At the TASK level, Zn2Ga2O5 (R3m) (on the lattice of Cd2Ga2O5) shows a calculated smallest direct gap of 1.996 eV.
As measured, BaAl2S4 (cubic, Pa-3) has a band gap of 4.1 eV. According to HSE, BaAl2S4 (Cccm) has a calculated smallest direct gap of 4.819 eV.
At the mBJ level, orthorhombic ordered HfSn0.5Si0.5O4 (Cmm2) shows a calculated smallest direct gap of 4.641 eV.
According to HSE, tetragonal PbS5Sr4 (I4/mmm) has a calculated smallest direct gap of 1.992 eV.
According to DFT-LDA, tetragonal AuGaSe2 (P42/m) ((110) plane strained biaxially by +1%) has a calculated smallest direct gap of 2.360 eV.
According to PBEsol+D3(BJ), tetragonal Ba2BrGaO3 (P4/nmm) has a calculated smallest direct gap of 1.958 eV.
Measurements on YPtSb (F-43m) find a band gap of 0.16 eV (high-temperature resistivity). At the GW (G0W0@PBE) level, half-Heusler yttrium platinum antimonide shows a calculated smallest direct gap of 0.689 eV.
According to HSE, Mg3Zn2O5 (R-3m) (-1.6% biaxial strain in the (0001) plane) has a calculated smallest direct gap of 4.842 eV.
Experiment gives BaTiO3 (tetragonal, P4mm) at ambient pressure a smallest direct gap of 3.13 eV (single crystal, 298 K, from k^2 extrapolation, optical absorption edge). At the AM05 level, rhombohedral barium titanate (under 15 GPa) shows a calculated smallest direct gap of 1.929 eV.
According to r2SCANh, HfZr2PbO8 (I-42m) (at 5 GPa) has a calculated smallest direct gap of 3.553 eV.
At the PBE0@PBE level, trigonal ordered Ga0.5Al0.5Sb (P3m1) shows a calculated smallest direct gap of 1.408 eV.
According to HSE12, Ba3SrHf4O12 (Amm2) (+3.6% biaxial strain in the (001) plane, other dimensions held) has a calculated smallest direct gap of 5.514 eV.
According to HISS, orthorhombic ordered PbSe0.25Te0.75 (Cmmm) has a calculated smallest direct gap of 0.832 eV.
At the PBE0 level, tetragonal Al2As3Ga (I-4m2) (-2% strain applied along the [001] axis) (remark: doubtful: the k-mesh, or the interpolation on it, may be too coarse) shows a calculated smallest direct gap of 2.558 eV.
At the GW (G0W0@HSE06) level, tetragonal ordered Cd0.2Mg0.8S0.2Se0.8 (I-4m2) shows a calculated smallest direct gap of 3.781 eV.
At the DFT-LDA level, Li4OBr2 (I4/mmm) (+1.5% uniaxial strain along [110]) shows a calculated smallest direct gap of 4.551 eV.
In experiments on Mg0.4Zn0.6O (alloy, wurtzite, P63mc), the optical gap is 4.35 eV (film, 298 K, approximate, excitonic absorption edge, barrier layers, optical transmittance). At the r²SCAN level, tetragonal ordered Mg0.4Zn0.6O (I4/mmm) ((001)-plane biaxial strain: +3%, cell clamped out of plane) shows a calculated smallest direct gap of 3.030 eV.
According to TASK, hexagonal AcHNaSb (P-6m2) (+1% strain applied along the [0001] axis) has a calculated smallest direct gap of 1.746 eV.
According to HSE, rhombohedral Ag3SSe3Ta (R3m) ((0001) plane strained biaxially by -2.25%) has a calculated smallest direct gap of 2.982 eV.
At the DD-RSH-CAM level, hexagonal AlHKP (P63mc) (using the RbAlPH cell parameters) shows a calculated smallest direct gap of 3.995 eV.
At the DFT-LDA level, tetragonal K2Se4TaTl (I-42m) shows a calculated smallest direct gap of 1.987 eV.
In experiments on Al2Te3 (wurtzite, P63mc), the optical gap is 2.2 eV (300 K). At the Hartree-Fock level, tetragonal aluminum telluride (I41md) shows a calculated smallest direct gap of 8.028 eV.
According to DD-PBE0+SOC, orthorhombic BaCdF4 (Cmc21) has a calculated smallest direct gap of 9.031 eV.
At the HSE level, Mg2Hg2SeTe3 (P3m1) shows a calculated smallest direct gap of 0.531 eV and a hole mass (harmonic mean over directions) of 0.208 m_e.
According to HSE, BaZrAs2O8 (P-3) has a calculated smallest direct gap of 6.041 eV and a hole mass (harmonic mean over directions) of 1.976 m_e.
At the r2SCAN+D3(BJ)-ATM level, tetragonal O6Sr3Y2 (I4/mmm) shows a calculated smallest direct gap of 3.460 eV.
At the GGA-PBEsol level, trigonal actinium oxide (P-3m1) (under 8 GPa) shows a calculated smallest direct gap of 3.779 eV.
At the LAK level, tetragonal Al2GeN4Zn (I-42m) shows a calculated smallest direct gap of 3.812 eV.
According to HSE, monoclinic O8P2SrTi (C2/m) (using the SrHfP2O8 cell parameters) has a calculated smallest direct gap of 4.172 eV.
At the HSEsol level, orthorhombic BaMg2O3 (Immm) shows a calculated smallest direct gap of 4.812 eV.
At the HSE12s level, rhombohedral ordered In0.25Al0.75As0.5Sb0.5 (R3m) (using the InAl3P2Sb2 cell parameters) shows a calculated smallest direct gap of 1.351 eV.
At the HSE level, hexagonal Hf2N2Se (P63/mmc) shows a calculated smallest direct gap of 2.837 eV and a hole mass (harmonic mean over directions) of 0.397 m_e.